Simulation summary

## AgScSe2 in #12
r2SCAN meta-GGA results
V/N: 23.7 Å3/atom

## Ag2Te3 in #43
DFT (PBEsol) results
V/N: 28.8 Å3/atom

## Ni4Ca3Sr in #156
HISS results
V/N: 26.6 Å3/atom

## C34H42N6NiS4 in #2, pressurized to 2 GPa
rVV10 results
remark: doubtful: the cell isn't fully relaxed
V/N: 8.8 Å3/atom
measured: C34H42N6NiS4 (P-1) at ambient pressure: volume = 10.96 Å³/atom (296 K, diffraction)

## Cu5InF8 in R-3m
r2SCAN meta-GGA results
V/N: 13.1 Å3/atom

## IrGe in #62
r2SCAN meta-GGA results
V/N: 15.6 Å3/atom
measured: volume = 15.37 Å³/atom (diffraction)

## GaMn3 in #225
BEEF-vdW results
remark: not the ground state; doubtful
V/N: 12.0 Å3/atom

## Al3OsHf2 in #194
MACE-MPA-0 (machine-learned potential) results
V/N: 16.8 Å3/atom

## C2H9N4O4Bi in #9
rVV10 results
V/N: 9.6 Å3/atom

## MgCd3Se3Te in Amm2
BLYP results
V/N: 32.4 Å3/atom

## AlSeCl in Pmmn
HSE06+D3 results
V/N: 22.0 Å3/atom

## Al3Au3Zr2Sc in #38
DFT (PBEsol) results
V/N: 18.2 Å3/atom

## PtTa2S4Se2 in C2/m, at 3 GPa
rev-vdW-DF2 results
V/N: 19.0 Å3/atom

## GaZnMn4N2 in #187
HSE06 hybrid DFT results
remark: doubtful
V/N: 13.6 Å3/atom

## GaIn6N7 in #146, +1.2% [1-100] uniaxial strain
GFN1-xTB (tight binding) results
V/N: 16.7 Å3/atom

## AgFeO4 in #82
HSE06 hybrid DFT results
V/N: 15.0 Å3/atom